Calculated properties

compound  symmetry  case  theory  remark  result  observed
Na3LiO2  Pn-3m  -  PBEsol+D3(BJ)  -  heat of formation -1.4 eV/atom  -
TiMo3N4  P-6m2  -  DFT-PBEsol  -  lattice parameter along the a axis 2.828 Å; c 11.23 Å  -
SnSi3C4  P3m1  -  hybrid DFT (HSE06)  -  calculated band-gap energy 1.9 eV  -
Ti3ZrCrN5  Cm  -  PET-OMat-S (machine-learned potential)  -  Hill-averaged shear modulus GH 139.6 GPa; E_Hill 348.3 GPa; highest Γ-point phonon frequency of the simulation cell 598.4 cm⁻¹; excess enthalpy over a mechanical mixture of C2/m Ti3Cr2N5 and C2/m Ti3Zr2N5 20.61 meV/atom; Poisson's ratio (Voigt–Reuss–Hill average) 0.247; polycrystalline longitudinal elastic wave velocity vl 8.400 km s⁻¹  -
ZrTiS3Se  P3m1  Bi_Se, 1 in 4  DFT (LDA)  -  density of states within about 0.4 eV of the Fermi energy 0.435 states/eV per atom  -
InGaAlAs3  Imm2  -  PBE0@PBE  -  calculated band-gap energy 1.8 eV  -
Al2CS(11-20) surface  R-3m  6.4 Å film  PBE+D4  -  E_vac − E_VBM 4.7 eV  -
Hf2SiGeO8  Fmm2  -  DFT (r2SCAN)  doubtful: it includes the strain energy of another functional's geometry  heat of formation -2.9 eV/atom  -
W3Re(010) surface  Immm  8.9 Å film  WC  -  density of states within about 0.2 eV of the Fermi energy 0.932 states/eV per atom  -
Be5Zr  P6/mmm  -  DFT (r2SCAN)  -  density of states within about 0.4 eV of the Fermi energy 0.227 states/eV per atom; Hill-averaged shear modulus GH 120.6 GPa; E_Hill 276.0 GPa; elastic stiffness coefficient c11 256.8 GPa; elastic stiffness coefficient c12 83.16 GPa; elastic stiffness coefficient c13 50.84 GPa  -
zincblende gallium nitride  F-43m  -  DFT-PBEsol  -  heat of formation -0.6 eV/atom  GaN (P63mc): formation enthalpy = -130 kJ/mol, or -0.67 eV per atom (a quantity whose measured values have been debated)
Ga5As4Sb  Cm  Te_As (site 3 of 4), 1 in 12  DFT-PBEsol  -  lattice parameter along the a axis 13.62 Å; unit-cell parameter b 4.100 Å; c 10.08 Å; ⟨dNN⟩ (dopant site, 4-fold coordination) 2.705 Å; relative change in volume per atom 3.027 %  -
BaSb2O6 (barium antimonate)  P-31m  neutral V_Sb, 27-atom cell  DFT-PBEsol  -  calculated largest gap near EF 2.231 eV; calculated energy of the lowest unoccupied state relative to the highest occupied state 0.318 eV  -
ZnN2O6  Pa-3  Al substituting for Zn, 1 in 4  DFT-PBEsol  -  total spin moment per cell 1 μB; maximum spin magnetic moment on a single atom 0.071 μB  -
M'-type yttrium tantalate  -  neutral V_Y, 24-atom cell  DFT-PBE  -  mean outward displacement of first-shell atoms from the defect site 0.162 Å; largest host-atom relaxation distance 0.292 Å  -
TaNi2  -  (110) film, about 11 Å thick, with Fe for the outermost Ni  DFT (r2SCAN)  -  vacuum work function 5.0 eV  -